Measurements on NbP (I41md) find a bulk modulus of 207 GPa (synchrotron XRD in a diamond anvil cell). According to r2SCAN meta-GGA, niobium phosphide (P-6m2) has a bulk elastic modulus of 192 GPa. According to r2SCAN meta-GGA, Nd2Mn3Cu9As7 (P-6) has a bulk elastic modulus of 104 GPa. At the r2SCAN+rVV10 level, MgHgSe2 (Pmn21) shows a bulk elastic modulus of 51 GPa. At the r2SCAN meta-GGA level, NbGaGe (Fdd2) shows a bulk elastic modulus of 148 GPa. At the r2SCAN meta-GGA level, NaLaMgH6 (P3) shows a bulk elastic modulus of 41 GPa. At the r2SCAN meta-GGA level, TiMoN2 (P4/mmm) shows a bulk elastic modulus of 288 GPa. In the lab, NaSi3BO8 (P-1) shows a bulk modulus of 69.8 GPa (triclinic feldspar, B ordered in T1o, single crystal, 300 K, high-pressure single-crystal X-ray diffraction). At the r2SCAN+rVV10 level, NaSi3BO8 (P-1) shows a bulk elastic modulus of 79 GPa. According to r2SCAN meta-GGA, CaY2Se2S2 (P2/m) has a bulk elastic modulus of 49 GPa. According to r2SCAN meta-GGA, yttrium disulfide (C2/m) has a bulk elastic modulus of 76 GPa. According to r2SCAN meta-GGA, NaCl-type zirconium monoboride has a bulk elastic modulus of 163 GPa. At the r2SCAN meta-GGA level, Ba4Zr3O10 (I4/mmm) shows a bulk elastic modulus of 138 GPa. According to r2SCAN meta-GGA, PdPt2Zn8 (Immm) has a bulk elastic modulus of 131 GPa.